r2SCAN + spin-orbit coupling run on Ac2GeI2 (space group R-3m) finished: r2SCAN gap with the coupling = 0.62 eV
r2SCAN + spin-orbit coupling run on CeMgI6 (space group P-31m) finished: r2SCAN gap with the coupling = 0.66 eV
r2SCAN + spin-orbit coupling run on KAlBr4 (space group Pnna) finished: r2SCAN gap with the coupling = 4.84 eV
r2SCAN + spin-orbit coupling run on CaTi2TeO8 (space group C2/m) finished: r2SCAN gap with the coupling = 2.58 eV
r2SCAN + spin-orbit coupling run on Cs2RbCd2Cl7 (space group I4/mmm) finished: r2SCAN gap with the coupling = 3.20 eV
r2SCAN + spin-orbit coupling run on SrHgI2 (space group R-3m) finished: r2SCAN gap with the coupling = 3.43 eV
r2SCAN + spin-orbit coupling run on C4H5N3 (space group Cmc2_1) finished: r2SCAN gap with the coupling = 4.80 eV
r2SCAN + spin-orbit coupling run on K3TaPoSe3 (space group R3m) finished: r2SCAN gap with the coupling = 1.74 eV
r2SCAN + spin-orbit coupling run on BaIn2Se4 (space group I422) finished: r2SCAN gap with the coupling = 2.25 eV; vs measured: BaIn2Se4 (Fddd): band gap = 2.62 eV (single crystal, 11 K, optical energy gap)
r2SCAN + spin-orbit coupling run on Hg2Cd2ZnTe5 (space group I-4m2) finished: r2SCAN gap with the coupling = 0.25 eV
r2SCAN + spin-orbit coupling run on C16H10CdN4O4S2 (space group P-1) finished: r2SCAN gap with the coupling = 2.99 eV
r2SCAN + spin-orbit coupling run on Rb3CeAc3O8 (space group R-3m) finished: r2SCAN gap with the coupling = 2.22 eV